Computed values

crystal & space group & method & mean atomic volume [A^3/atom] & experiment \\
\hline
SrNiAl4Si2 & No. 123 & r²SCAN & 17.6 & - \\
wurtzite LaN & P63mc & r²SCAN+rVV10 & 21.6 & LaN (Fm-3m): volume = 18.62 Å³/atom (diffraction) \\
CeCo2Zn & No. 194 & r²SCAN & 15.8 & - \\
C15 TiCo2 & Fd-3m & r²SCAN & 12.5 & volume = 12.55 Å³/atom (diffraction) \\
AgZn2GaS4 & No. 121 & r²SCAN+rVV10 & 20.2 & - \\
Cu2CoSiO5 & No. 12 & r²SCAN+U & 11.8 & - \\
BaLaSn & No. 139 & r²SCAN & 40.4 & - \\
NiIrSi & No. 216 & r²SCAN & 13.4 & - \\
alpha-quartz SiO2 & P3121 & r²SCAN & 12.7 & volume = 12.56 Å³/atom (diffraction) \\
CuInSiTe4 & No. 82 & r²SCAN+rVV10 & 30.9 & - \\
NaClF4 & No. 140 & r²SCAN & 13.2 & - \\
delafossite copper(I) ferrite & No. 166 & r²SCAN+U+rVV10 & 11.3 & volume = 11.41 Å³/atom (diffraction) \\
antiperovskite Eu3SnO & - & r²SCAN & 25.1 & - \\
V5GaC2 & No. 38 & r²SCAN & 11.8 & - \\
V3GaC & Cmcm & r²SCAN & 12.0 & - \\
Ni3Zn4 & No. 176 & r²SCAN & 11.9 & - \\
LaI4 & No. 2 & rev-vdW-DF2 & 42.2 & - \\
SrCu2Ga & No. 166 & r²SCAN+rVV10 & 20.4 & volume = 20.96 Å³/atom (diffraction) \\
TiSn2O4 & P42/mbc & HSE06 & 15.4 & - \\
Li2TiN2 & No. 164 & r²SCAN & 8.7 & - \\
Nb2FeAl3 & P63/mmc & r²SCAN & 15.1 & - \\
Lu3Y & No. 194 & r²SCAN & 30.4 & - \\
silicon nitride imide & No. 36 & r²SCAN+rVV10 & 9.9 & - \\
C15H14ON2 & No. 2 & r²SCAN+D4 & 9.0 & - \\
K2SnTe4 & P21/c & HSEsol & 39.1 & - \\
BaBeSiO4 & No. 8 & r²SCAN & 13.7 & - \\
K2CeTe3O12 & No. 166 & r²SCAN & 16.2 & - \\
BaPd3P2 & C2/m & r²SCANh & 19.4 & - \\
TiCoPt & P4/nmm & r²SCAN & 14.4 & - \\
BaGe6N8 & Imm2 & r²SCAN & 13.8 & - \\
PuCo2B2 & No. 139 & r²SCAN & 12.0 & - \\
VTcGa & No. 123 & r²SCAN & 14.2 & - \\